Simulation summary

With GGA-PBEsol, we obtain for a neutral Zr antisite on the Al site (Zr_{Al}) (site 1 of 3) in D023 Al₃Zr (40-atom simulation cell) a density of states within about 0.4 eV of the Fermi energy of 0.370 states/eV per atom.
With WC, we obtain for a neutral C interstitial in YB6 (space group Pm-3m) (28-atom cell) a density of states within about 0.4 eV of the Fermi energy of 0.116 states/eV per atom.
With GGA-PBE, we obtain for In on the Ag site (In_{Ag}) in Ag₂Na (space group P6/mmm) (1 of 18 replaced) a density of states within about 0.4 eV of the Fermi energy of 0.267 states/eV per atom.
Calculations on SnGe₆C (space group P3m1) with GGA-PBE yield a density of states within about 0.4 eV of the Fermi energy of 0.078 states/eV per atom.
With GGA-PBE, we obtain for a Pd substitutional (Pd_{Ag}) in Ag (space group Fm-3m) (1 of 27 replaced) (remark: doubtful) a density of states within about 0.4 eV of the Fermi energy of 0.259 states/eV per atom.
Calculations on B on the C site (B_{C}) (next to 4 V and 2 W) in VWC₂ (space group Pmm2) (25% B doping) with AM05 yield a density of states within about 0.4 eV of the Fermi energy of 0.784 states/eV per atom, a total spin moment m_s of the cell of 0.000 Bohr magnetons and a maximum local spin moment of 0.000 Bohr magnetons.
With r²SCAN, we obtain for Zn on the Co site (Zn_{Co}) in Sn₂CuCo (space group P-3m1) (11.1% Zn doping) a density of states within about 0.4 eV of the Fermi energy of 0.578 states/eV per atom.
Calculations on Pd on the Pt site (Pd_{Pt}) in Ru₃Pt₂ (space group I4/mmm) (biaxial ε_∥ = -0.8% on (001), 25% Pd) with LAK yield a density of states within about 0.4 eV of the Fermi energy of 1.067 states/eV per atom.
With GGA-PBEsol, we obtain for MoO2 (space group Fd-3m) a density of states within about 0.4 eV of the Fermi energy of 0.611 states/eV per atom.
Calculations on Cl on the O site (Cl_{O}) (next to 2 Zr) in NbZrBa₂O₆ (space group P4/mmm) (16.7% Cl doping) with LAK yield a density of states within about 0.4 eV of the Fermi energy of 0.343 states/eV per atom.
With GGA-PBEsol, we obtain for Mn₂CsP₂ (space group I4/mmm) a density of states within about 0.4 eV of the Fermi energy of 0.673 states/eV per atom, an electron spin polarization in an energy window around E_F of -59.52 % and a maximum local spin moment of 1.674 Bohr magnetons. As measured, it has an ordered moment of 2.94 μB (for Mn, at 3.5 K, by neutron diffraction, on a powder).
With GGA-PBE, we obtain for a neutral Au antisite on the In site (Au_{In}) in Ga₂InAu₂ (space group P6₃/mmc) (30-atom simulation cell) a density of states within about 0.4 eV of the Fermi energy of 0.378 states/eV per atom.